{"compound": "Ni4SiGe3", "space_group": "Pm", "system": "+2% uniaxial strain along [010]", "method": "PET-OMAD-S (machine-learned potential)", "volume [Å³/atom]": 12.8}
{"compound": "TaPb2YO6", "space_group": "Amm2, orthorhombic", "system": "+4.5% uniaxial strain along [010]", "method": "r²SCAN+rVV10", "volume [Å³/atom]": 15.7}
{"compound": "TiPbO3", "space_group": "Pm-3m, cubic", "system": "on the lattice of PbHfO3", "measured": "unstrained TiPbO3 (P4mm): Debye temperature 337 K (polycrystal, calorimetric, specific heat)", "method": "PET-OMat-S (machine-learned potential)", "longitudinal speed of sound in a polycrystal [km/s]": 4.847, "transverse speed of sound in a polycrystal [km/s]": 2.807, "elastic Debye temperature [K]": 381.9}
{"compound": "PtZrS2Se2", "system": "sheet", "method": "TPSS", "remark": "doubtful", "ionization energy [eV]": 5.45}
{"compound": "InH2F", "space_group": "P4/mmm, tetragonal", "method": "GGA-PBEsol", "density [g/cm³]": 3.728, "mean distance to the nearest neighbour [Å]": 1.945, "lattice constant a [Å]": 3.756, "lattice constant c [Å]": 4.288, "mean distance from the In site to its 6 nearest neighbours [Å]": 1.967}
{"compound": "Cd2Mg5O7", "space_group": "R-3m, rhombohedral", "method": "MACE-MPA-0 (machine-learned potential)", "lowest optical phonon at the zone centre (negative if imaginary) [cm⁻¹]": 59.20}
{"compound": "Pt", "space_group": "Fm-3m, cubic", "measured": "bulk modulus 278.3 GPa (300 K)", "method": "r²SCAN", "bulk modulus [GPa]": 275}
{"compound": "SnGe2SiO8", "space_group": "C2/m, monoclinic", "method": "MS2", "formation energy [eV/atom]": -2.04}
{"compound": "Nb2TiN3", "space_group": "C2/m, monoclinic", "system": "C2/m order", "method": "PET-MAD-S 1.6 (machine-learned potential)", "volume [Å³/atom]": 10.3}
{"compound": "PbFI", "system": "sheet", "method": "HSE", "calculated band gap [eV]": 3.23}
{"compound": "Ti2SnBa3O9", "space_group": "P4/mmm, tetragonal", "system": "-1% biaxial strain in the (100) plane", "method": "CHGNet 0.3.0 (machine-learned potential)", "volume [Å³/atom]": 13.5}
{"compound": "rock-salt YS", "measured": "volume 20.65 Å³/atom (diffraction)", "method": "WC", "volume [Å³/atom]": 20.3}
{"compound": "cubic Rb2Se", "system": "+1.6% biaxial strain in the (110) plane", "method": "GW (G0W0 from PBE)", "calculated smallest direct gap [eV]": 3.439}
{"compound": "Mo3WTe8", "space_group": "Pmm2, orthorhombic", "system": "+1% uniaxial strain along [100]", "method": "rev-vdW-DF2", "remark": "doubtful", "mean electron effective mass [m_e]": 0.51}
{"compound": "SnGeTe2", "space_group": "R-3m, rhombohedral", "method": "GGA-PBE", "remark": "without LO-TO splitting", "highest zone-center phonon frequency [cm-1]": 136}
{"compound": "Ni2Co2Si7Ge", "space_group": "Fmm2, orthorhombic", "method": "GGA-PBEsol", "remark": "doubtful: it includes the strain energy of another functional's geometry", "formation energy [eV/atom]": -0.50}
{"compound": "PtFe", "space_group": "R-3m, rhombohedral", "measured": "PtFe (P4/mmm): volume 13.70 Å³/atom (diffraction)", "method": "EAM (force field)", "volume [Å³/atom]": 12.6}
{"compound": "RuSr2O2S2", "space_group": "Imm2, orthorhombic", "system": "+2% biaxial strain in the (001) plane, other dimensions held", "method": "r²SCAN", "mean distance to the nearest neighbour [Å]": 2.332, "shortest distance from S to its first shell of neighbours [Å]": 2.406, "longest distance from S to its first shell of neighbours [Å]": 3.381}
{"compound": "Ta2Si3C5", "space_group": "I-4m2, tetragonal", "system": "+0.8% biaxial strain in the (001) plane", "method": "GGA-PBEsol", "strain normal to the (001) plane [%]": -0.775}
{"compound": "Al2PSb", "space_group": "Cm, monoclinic", "method": "LDA", "density of states within about 0.2 eV of the Fermi level [states/eV per atom]": 0.356}
{"compound": "NaCl-type TlI", "system": "+0.5% biaxial strain in the (001) plane", "measured": "unstrained TlI (Pm-3m): volume 36.99 Å³/atom (diffraction)", "method": "WC", "volume [Å³/atom]": 40.6}
{"compound": "LiInO", "space_group": "P4/mmm, tetragonal", "method": "MACE-MPA-0 (machine-learned potential)", "elastic constant C44 [GPa]": 28.69}
{"compound": "SnGa2MnO6", "space_group": "P-6m2, hexagonal", "method": "GGA-PBEsol", "net magnetic moment [μB/atom]": 0.37}
{"compound": "SnNb2Ba3O9", "space_group": "P4/mmm, tetragonal", "method": "r²SCAN", "remark": "doubtful: it includes the strain energy of another functional's geometry", "formation energy [eV/atom]": -2.87}
{"compound": "orthorhombic SiSe2", "system": "-0.5% biaxial strain in the (100) plane", "method": "SevenNet-0+D3(BJ) (machine-learned potential)", "remark": "doubtful: it relaxed to a cell whose proportions differ from the given one's by over 8%", "energy relative to the unstrained cell [meV/atom]": 0.157, "mean in-plane stress, positive in tension [GPa]": -0.188}
{"compound": "rock-salt PbSe", "space_group": "Fm-3m", "measured": "hole mass 0.34 m_e (300 K)", "method": "r²SCAN", "hole mass (harmonic mean over directions) [m_e]": 0.136}
{"compound": "CoRuSi4", "space_group": "P4/mmm, tetragonal", "system": "at 16 GPa", "method": "LDA", "volume [Å³/atom]": 12.5}
{"compound": "ZrCl4", "space_group": "P2/c, monoclinic", "system": "+1.2% biaxial strain in the (010) plane", "method": "PET-MAD-S 1.6+D3(BJ) (machine-learned potential)", "energy relative to the unstrained cell [meV/atom]": 0.715, "mean in-plane stress, positive in tension [GPa]": 0.339}
{"compound": "FeSrCO2", "space_group": "P4/mmm, tetragonal", "system": "-4.5% uniaxial strain along [001]", "method": "revTPSS", "calculated band gap [eV]": 0.00}
{"compound": "SiO2", "space_group": "Cmcm", "system": "+0.5% biaxial strain in the (100) plane", "measured": "SiO2 (amorphous): electron mass 0.5 m_e (film, tunnelling effective mass, thermally grown thin oxide, Fowler-Nordheim tunnelling)", "method": "GGA-PBEsol", "mean electron effective mass [m_e]": 0.62}
{"compound": "Li2AsPS6", "space_group": "Cm", "system": "+2% biaxial strain in the (100) plane", "method": "PBE+SOC", "calculated band gap [eV]": 1.48}
{"compound": "GaInTe2", "space_group": "I4/mcm, tetragonal", "system": "at 4 GPa, started as I4/mcm", "method": "GGA-PBEsol", "remark": "doubtful: it includes the strain energy of another functional's geometry", "enthalpy relative to the I222 structure [meV/atom]": -42.03}